Computed values

When TaLiO₃ [Pnma, no. 62] is calculated with SevenNet-0 (machine-learned potential), the formation energy from the elements is -2.63 eV per atom. When TaLiO3 (rhombohedral, R3c) is measured, the formation enthalpy is -1416 kJ/mol (powder, 298 K, oxide melt solution calorimetry with thermochemical cycle).
When NbTaNa₂O₆ [R3, no. 146] is calculated with DFT-LDA, the min. optical phonon freq. at Γ (imag. as negative) is 85.36 cm⁻¹.
We ran DFT (PBEsol) on AlSc₅N₆ [P2/m, no. 10] and found that its cell volume per atom is 10.7 A^3/atom.
When PtRu₅ [Pmmn, no. 59] (+1.5% biaxial strain in the (001) plane, other dimensions held) is calculated with DFT (PBEsol), the electronic DOS in a window of about ±0.4 eV centered on the Fermi energy is 0.978 states/eV per atom, the strain energy is 14.46 meV/atom and the average of the two in-plane principal stresses (tension taken as positive) is 11.20 GPa.
When TiZrBa₂O₆ [Fm3̄m, no. 225] is calculated with rev-vdW-DF2, the computed E_g (direct) is 2.285 eV.
When Cd3Hg3SeTe5 [Cm] (+1% uniaxial strain along [100]) is calculated with PET-MAD-S 1.6+D3(BJ) (machine-learned potential), the cell volume per atom is 33.8 A^3/atom.
When SnPbO₃ [Amm2, no. 38] is calculated with PET-MAD-S 1.6 (machine-learned potential), the cell volume per atom is 13.8 A^3/atom. Experiment gives SnPbO3 (Fd-3m) a volume of 15.39 Å³/atom (diffraction).
When Zn₄CdMgO₆ [Cm, no. 8] is calculated with DFT (PBEsol), the bulk modulus is 132 GPa.
When Co₂MoTa [Cmmm, no. 65] is calculated with DFT (PBE), the bulk modulus is 242 GPa.
We ran r2SCAN+rVV10 on a 2D sheet of VTiS₄ and found that its computed VBM–CBM gap is 0.00 eV.
When YPt2CdP [P4/nmm] is calculated with PET-MAD-S 1.6 (machine-learned potential) (remark: doubtful: it relaxed to a cell whose proportions differ from the given one's by over 8%; without LO-TO splitting), the highest-frequency Γ mode without LO–TO splitting is 299 cm⁻¹.
We ran revPBE+D3(BJ)-ATM on rock-salt LaSb [Fm-3m] (+0.5% biaxial strain in the (001) plane) and found that its cell volume per atom is 33.8 A^3/atom. As measured, unstrained LaSb (Fm-3m) has a volume of 34.17 Å³/atom (diffraction).